Relaxed structures from a DFT study of interstitial Pt in GeO2 (P3121)

They can include metastable forms and reference structures, such as a clean host or a free molecule. Learned potentials proposed many of the starting structures, and made any amorphous part.

A periodic cell (24 Ge, 48 O and 1 Pt atoms, charge +5, net moment 1 μB), relaxed in HSE06 with forces of up to 0.14 eV/Å left:
73
Lattice="-4.9875 -8.6387 0 -9.9751 0 0 0 0 -11.3487" pbc="T T T"
Ge -6.039 -2.202 -11.302
Ge -11.101 -1.98 -11.255
Ge -8.723 -6.287 -11.165
O -9.353 -4.751 -10.765
O -4.285 -4.467 -10.8
O -6.613 -0.559 -10.82
O -1.804 -0.437 -10.836
O -12.966 -7.311 -10.403
O -8.841 -7.432 -9.901
O -11.304 -3.019 -9.88
O -6.299 -3.029 -9.816
Ge -2.766 -0.091 -9.416
Ge -10.257 -4.278 -9.324
Ge -5.26 -4.347 -9.305
Ge -7.563 -0.121 -9.309
O -6.199 -5.751 -8.945
O -11.199 -5.663 -8.857
O -3.806 -1.386 -8.922
O -8.739 -1.263 -8.872
O -6.751 -8.309 -8.054
O -11.571 -8.284 -8.003
O -4.235 -3.986 -7.973
O -9.199 -3.881 -8.001
Ge -6.094 -6.799 -7.537
Ge -11.056 -6.695 -7.477
Ge -3.606 -2.418 -7.534
Ge -8.593 -2.346 -7.464
O -1.941 -2.64 -7.074
O -4.438 -6.998 -7.039
O -6.95 -2.556 -6.952
O -9.429 -6.961 -6.899
O -11.931 -6.131 -6.096
O -6.887 -6.138 -6.094
O -4.399 -1.765 -6.116
O -9.447 -1.643 -6.116
Ge -8.551 -6.129 -5.697
Ge -1.143 -1.91 -5.734
Ge -13.585 -6.358 -5.648
Ge -6.031 -1.975 -5.597
O -1.847 -0.371 -5.231
O -9.047 -4.608 -5.095
O -4.17 -4.819 -5.039
O -6.578 -0.43 -4.942
O -11.245 -2.909 -4.287
O -13.748 -7.407 -4.236
O -6.186 -3.03 -4.196
O -8.87 -7.361 -4.05
Ge -5.32 -4.455 -3.826
Ge -10.168 -4.163 -3.822
Ge -2.738 -0.184 -3.796
Ge -7.813 -0.122 -3.777
O -11.056 -5.658 -3.463
O -6.386 -5.698 -3.288
O -3.819 -1.432 -3.266
O -8.741 -1.339 -3.046
Ge -10.231 -7.041 -2.908
O -6.831 -8.376 -2.382
O -11.566 -8.16 -2.413
O -9.276 -3.968 -2.351
O -4.244 -4.06 -2.244
Ge -6.319 -6.795 -1.935
Ge -3.555 -2.371 -1.835
Ge -8.613 -2.495 -1.731
O -4.673 -6.777 -1.344
O -6.952 -2.785 -1.293
O -1.963 -2.71 -1.297
O -9.921 -7.064 -1.109
O -12.166 -5.696 -1.016
Ge -3.975 -5.275 -0.899
O -7.273 -6.068 -0.691
Pt -11.827 -7.496 -0.47
O -4.487 -1.729 -0.538
O -9.439 -1.783 -0.383

A periodic cell (24 Ge, 48 O and 1 Pt atoms, charge +4, net moment 2 μB), relaxed in HSE06 with forces of up to 0.13 eV/Å left:
73
Lattice="-4.9875 -8.6387 0 -9.9751 0 0 0 0 -11.3487" pbc="T T T"
Ge -6.019 -2.114 -11.268
Ge -11.069 -1.975 -11.264
Ge -8.709 -6.296 -11.238
O -9.327 -4.763 -10.781
O -4.393 -4.444 -10.832
O -1.767 -0.433 -10.832
O -6.557 -0.491 -10.677
O -13.179 -7.369 -10.324
O -8.812 -7.416 -9.935
O -11.277 -3.032 -9.9
O -6.334 -2.985 -9.813
Ge -10.26 -4.326 -9.361
Ge -2.753 -0.073 -9.437
Ge -5.316 -4.327 -9.319
Ge -7.669 -0.132 -9.251
O -11.22 -5.703 -8.895
O -6.278 -5.7 -8.914
O -8.766 -1.361 -8.851
O -3.784 -1.378 -8.943
O -6.746 -8.296 -8.068
O -9.253 -3.967 -7.991
O -4.242 -3.979 -8.018
O -11.679 -8.275 -7.948
Ge -3.613 -2.419 -7.558
Ge -6.137 -6.771 -7.528
Ge -11.102 -6.693 -7.474
Ge -8.617 -2.449 -7.451
O -4.47 -6.94 -7.059
O -1.966 -2.658 -7.058
O -6.977 -2.742 -6.966
O -9.481 -6.966 -6.882
O -4.447 -1.765 -6.17
O -6.94 -6.181 -6.07
O -11.968 -6.054 -6.122
O -9.467 -1.697 -6.13
Ge -13.614 -6.321 -5.655
Ge -8.604 -6.159 -5.654
Ge -6.077 -2.02 -5.66
Ge -1.16 -1.927 -5.718
O -6.769 -0.486 -5.219
O -1.873 -0.386 -5.238
O -4.202 -4.779 -5.054
O -9.042 -4.599 -5.099
O -13.758 -7.391 -4.279
O -11.236 -2.908 -4.266
O -6.156 -2.971 -4.177
O -8.885 -7.342 -4.057
Ge -7.762 -0.093 -3.857
Ge -5.297 -4.402 -3.793
Ge -10.13 -4.142 -3.799
Ge -2.748 -0.148 -3.795
O -11.027 -5.613 -3.454
O -6.384 -5.634 -3.275
O -3.807 -1.41 -3.251
O -8.735 -1.295 -3.116
Ge -10.292 -7.037 -2.877
O -11.508 -8.25 -2.639
O -6.814 -8.323 -2.405
O -9.209 -3.903 -2.351
O -4.22 -4.027 -2.233
Ge -6.282 -6.751 -1.942
Ge -8.576 -2.395 -1.773
Ge -3.55 -2.342 -1.814
O -4.629 -6.75 -1.389
O -1.948 -2.679 -1.302
O -6.917 -2.635 -1.294
O -9.883 -7.044 -1.122
O -12.153 -5.671 -0.888
Ge -3.923 -5.273 -0.877
O -7.2 -6.053 -0.657
O -4.447 -1.69 -0.494
O -9.417 -1.738 -0.401
Pt -11.771 -7.372 -0.202

A periodic cell (24 Ge, 48 O and 1 Pt atoms), relaxed in HSE06 with forces of up to 0.20 eV/Å left:
73
Lattice="-4.9875 -8.6387 0 -9.9751 0 0 0 0 -11.3487" pbc="T T T"
Ge -11.082 -1.956 -11.327
Ge -6.103 -1.936 -11.346
O -4.284 -4.713 -10.949
O -9.208 -4.781 -10.802
O -6.749 -0.412 -10.816
O -1.664 -0.389 -10.824
O -8.791 -7.425 -10.004
O -13.771 -7.307 -10.032
O -11.224 -3.041 -9.974
O -6.213 -3.001 -9.969
Ge -12.766 -8.613 -9.483
Ge -5.209 -4.346 -9.525
Ge -2.743 -0.067 -9.501
Ge -10.148 -4.287 -9.427
O -3.609 -1.526 -9.111
O -6.243 -5.647 -9.01
O -11.201 -5.549 -8.864
O -8.781 -1.261 -8.897
O -4.091 -4.069 -8.219
O -6.871 -8.201 -8.063
O -11.81 -8.131 -8.108
O -9.112 -3.883 -8.092
Ge -3.45 -2.545 -7.683
Ge -6.172 -6.672 -7.611
Ge -11.256 -6.613 -7.513
Ge -8.548 -2.329 -7.529
O -1.8 -2.648 -7.133
O -4.576 -6.969 -7.006
O -6.9 -2.51 -7.037
O -9.621 -6.92 -6.837
Pt -4.374 -0.294 -6.451
O -7.054 -5.914 -6.31
O -12.108 -5.988 -6.148
O -4.259 -2.269 -6.126
O -9.424 -1.736 -6.146
Ge -11.079 -1.945 -5.691
Ge -6.083 -1.713 -5.689
Ge -3.773 -6.268 -5.622
Ge -8.599 -6.127 -5.587
O -4.4 -4.725 -5.188
O -9.292 -4.615 -5.153
O -7.115 -0.361 -5.179
O -1.683 -0.378 -5.181
O -11.302 -2.966 -4.291
O -6.235 -2.791 -4.29
O -13.906 -7.247 -4.197
O -8.587 -7.119 -4.167
Ge -7.671 -8.568 -3.815
Ge -5.286 -4.16 -3.802
Ge -12.895 -8.583 -3.714
Ge -10.272 -4.25 -3.747
O -11.244 -5.603 -3.269
O -3.733 -1.188 -3.254
O -6.321 -5.439 -3.217
O -8.904 -1.234 -3.12
O -6.653 -8.164 -2.464
O -4.204 -3.81 -2.478
O -11.779 -8.195 -2.426
O -9.249 -3.887 -2.39
Ge -11.112 -6.681 -1.905
Ge -6.118 -6.602 -1.934
Ge -3.603 -2.289 -1.91
Ge -8.611 -2.367 -1.84
O -9.477 -6.936 -1.384
O -4.469 -6.863 -1.443
O -6.956 -2.592 -1.371
O -1.97 -2.553 -1.367
O -6.98 -6.073 -0.511
O -11.942 -6.031 -0.516
O -4.479 -1.653 -0.544
O -9.413 -1.794 -0.408
Ge -3.626 -6.249 -0.059
Ge -8.62 -6.319 0

A periodic cell (24 Ge and 48 O atoms), relaxed in HSE06 with forces of up to 0.16 eV/Å left:
72
Lattice="-4.9875 -8.6387 0 -9.9751 0 0 0 0 -11.3487" pbc="T T T"
Ge -8.619 -6.278 -11.338
Ge -6.112 -1.946 -11.34
O -4.252 -4.734 -10.865
O -9.232 -4.734 -10.835
O -6.726 -0.409 -10.821
O -1.767 -0.396 -10.837
O -13.724 -7.321 -9.98
O -8.772 -7.338 -9.963
O -11.243 -2.998 -9.991
O -6.225 -3.003 -9.96
Ge -7.736 -8.636 -9.453
Ge -10.221 -4.3 -9.469
Ge -5.213 -4.326 -9.47
Ge -12.7 -8.62 -9.45
O -11.254 -5.589 -8.936
O -6.237 -5.626 -8.948
O -8.74 -1.277 -8.922
O -3.753 -1.313 -8.935
O -11.709 -8.197 -8.084
O -6.743 -8.219 -8.084
O -9.226 -3.888 -8.101
O -4.198 -3.931 -8.11
Ge -11.104 -6.655 -7.565
Ge -6.111 -6.686 -7.573
Ge -8.604 -2.36 -7.565
Ge -3.612 -2.386 -7.57
O -9.465 -6.877 -7.046
O -4.477 -6.939 -7.045
O -6.967 -2.615 -7.049
O -1.968 -2.604 -7.048
O -11.97 -6.011 -6.196
O -6.964 -6.02 -6.206
O -4.467 -1.758 -6.191
O -9.453 -1.727 -6.182
Ge -3.629 -6.277 -5.675
Ge -8.604 -6.245 -5.674
Ge -11.097 -1.952 -5.672
Ge -6.11 -1.969 -5.676
O -4.273 -4.751 -5.158
O -6.725 -0.427 -5.167
O -1.741 -0.413 -5.16
O -9.192 -4.702 -5.131
O -13.722 -7.344 -4.305
O -8.734 -7.322 -4.311
O -11.247 -3.018 -4.302
O -6.263 -3.023 -4.297
Ge -7.723 -8.632 -3.793
Ge -10.211 -4.307 -3.773
Ge -5.24 -4.325 -3.775
Ge -7.71 -0.01 -3.793
O -11.213 -5.637 -3.283
O -8.735 -1.307 -3.263
O -3.768 -1.292 -3.28
O -6.268 -5.615 -3.237
O -11.704 -8.233 -2.423
O -6.737 -8.231 -2.414
O -9.256 -3.889 -2.38
O -4.229 -3.9 -2.422
Ge -11.093 -6.694 -1.904
Ge -6.126 -6.698 -1.877
Ge -8.615 -2.356 -1.877
Ge -3.627 -2.355 -1.907
O -9.458 -6.927 -1.37
O -4.48 -6.935 -1.379
O -1.985 -2.58 -1.387
O -6.981 -2.61 -1.349
O -6.971 -6.063 -0.494
O -11.958 -6.038 -0.54
O -9.471 -1.687 -0.515
O -4.481 -1.707 -0.534
Ge -13.596 -6.274 -0.017
Ge -1.14 -1.927 -0.012

A periodic cell (24 Ge, 48 O and 1 Pt atoms, charge +3, atomic moments summing to 1 μB), relaxed in r2SCAN with forces of up to 0.34 eV/Å left:
73
Lattice="-4.9875 -8.6387 0 -9.9751 0 0 0 0 -11.3487" pbc="T T T"
Ge -1.278 -2.037 -11.285
O -6.913 -0.59 -10.898
O -9.114 -4.708 -10.782
O -4.118 -4.746 -10.768
O -1.603 -0.427 -10.667
Ge -8.655 -0.661 -10.379
O -13.816 -7.543 -10.196
Pt -11.356 -7.446 -9.991
O -8.855 -7.412 -10.038
O -11.341 -3.227 -10.009
O -6.245 -3.09 -9.981
Ge -10.149 -4.374 -9.396
Ge -5.221 -4.403 -9.399
Ge -2.771 -0.025 -9.364
O -6.291 -5.728 -8.982
O -9.117 -1.515 -8.969
O -3.773 -1.418 -9.021
O -11.123 -5.8 -8.859
O -11.343 -8.295 -8.197
O -4.239 -4 -8.005
O -6.845 -8.227 -7.941
O -9.295 -4.014 -7.916
Ge -6.139 -6.676 -7.486
Ge -8.681 -2.413 -7.486
Ge -3.633 -2.411 -7.547
Ge -10.982 -6.832 -7.257
O -4.44 -6.904 -7.082
O -6.974 -2.56 -7.146
O -1.95 -2.592 -7.074
O -9.287 -6.821 -6.894
O -4.474 -1.648 -6.203
O -11.93 -5.973 -6.078
O -6.851 -5.849 -6.096
O -9.458 -1.652 -6.116
Ge -3.67 -6.176 -5.672
Ge -6.148 -1.881 -5.734
Ge -1.181 -1.856 -5.668
Ge -8.494 -6.069 -5.505
O -6.807 -0.291 -5.309
O -4.24 -4.587 -5.182
O -1.791 -0.266 -5.226
O -9.196 -4.526 -5.029
O -13.808 -7.233 -4.266
O -6.346 -2.887 -4.292
O -11.363 -2.876 -4.23
O -8.753 -7.16 -4.141
Ge -12.732 -8.551 -3.855
Ge -7.749 -8.564 -3.798
Ge -5.295 -4.223 -3.819
Ge -10.317 -4.182 -3.712
O -6.373 -5.529 -3.311
O -3.83 -1.248 -3.345
O -11.359 -5.501 -3.162
O -8.805 -1.19 -3.225
O -11.623 -8.271 -2.495
O -6.706 -8.263 -2.397
O -4.315 -3.877 -2.374
O -9.389 -3.808 -2.232
Ge -10.971 -6.729 -1.984
Ge -6.106 -6.667 -2.005
Ge -3.6 -2.325 -1.992
Ge -8.534 -2.33 -1.945
O -4.384 -6.866 -1.601
O -1.925 -2.569 -1.455
O -9.325 -6.897 -1.414
O -6.922 -2.683 -1.392
O -6.793 -6.085 -0.464
O -4.37 -1.642 -0.52
O -11.856 -6.361 -0.404
O -9.444 -1.617 -0.384
Ge -3.687 -6.265 -0.132
Ge -8.477 -6.244 -0.009
Ge -5.978 -2.09 -0.029

A periodic cell (24 Ge, 48 O and 1 Pt atoms, charge +3, atomic moments summing to 1 μB), relaxed in r2SCAN with forces of up to 0.39 eV/Å left:
73
Lattice="-4.9875 -8.6387 0 -9.9751 0 0 0 0 -11.3487" pbc="T T T"
Ge -6.037 -1.928 -11.286
O -4.174 -4.688 -10.91
O -9.133 -4.564 -10.926
O -1.684 -0.365 -10.932
O -6.682 -0.364 -10.819
O -8.766 -7.175 -10.145
O -13.741 -7.294 -9.938
O -11.233 -2.985 -9.94
O -6.197 -2.981 -9.869
Ge -2.926 0.001 -9.771
Ge -10.201 -4.353 -9.535
Ge -5.215 -4.386 -9.535
Ge -7.759 -0.029 -9.468
O -11.198 -5.73 -9.07
O -6.303 -5.712 -9.096
O -8.825 -1.361 -9.023
O -3.991 -1.032 -8.799
O -6.964 -8.214 -8.159
O -4.182 -4.326 -8.072
O -11.82 -8.307 -7.991
O -9.299 -4.003 -8.04
Ge -11.12 -6.741 -7.645
Ge -6.19 -6.663 -7.637
Ge -8.687 -2.413 -7.625
O -9.478 -7.056 -6.992
O -4.606 -7.12 -7.016
O -7.034 -2.647 -7.046
Pt -3.272 -0.612 -7.024
O -2.114 -2.754 -6.819
Ge -3.72 -3.491 -6.656
O -12.041 -5.918 -6.345
O -6.997 -5.934 -6.252
O -9.523 -1.624 -6.251
O -4.541 -1.964 -6.118
Ge -13.607 -6.43 -5.738
Ge -8.647 -6.143 -5.682
Ge -6.315 -1.896 -5.65
Ge -11.051 -1.996 -5.525
O -4.181 -4.663 -5.297
O -2.056 -0.479 -5.267
O -9.347 -4.606 -5.22
O -6.732 -0.279 -5.167
O -8.786 -7.2 -4.275
O -6.342 -3.001 -4.28
O -13.751 -7.276 -4.228
O -11.244 -2.935 -4.082
Ge -12.693 -8.601 -3.695
Ge -7.816 -8.531 -3.69
Ge -10.196 -4.316 -3.679
Ge -5.227 -4.222 -3.735
O -6.094 -5.691 -3.424
O -11.276 -5.635 -3.287
O -8.686 -1.364 -3.31
O -3.837 -1.224 -3.174
O -6.562 -8.251 -2.509
O -9.076 -3.975 -2.37
O -4.116 -3.882 -2.445
O -11.645 -8.269 -2.338
Ge -5.941 -6.69 -1.954
Ge -11.024 -6.687 -1.881
Ge -8.485 -2.387 -1.866
Ge -3.536 -2.328 -1.814
O -9.304 -6.856 -1.547
O -4.287 -6.947 -1.438
O -6.803 -2.612 -1.38
O -1.859 -2.617 -1.405
O -6.807 -5.921 -0.625
O -11.797 -6.008 -0.452
O -9.328 -1.665 -0.497
O -4.328 -1.695 -0.357
Ge -8.498 -6.095 -0.17
Ge -13.479 -6.263 0
Ge -10.989 -1.954 -0.001
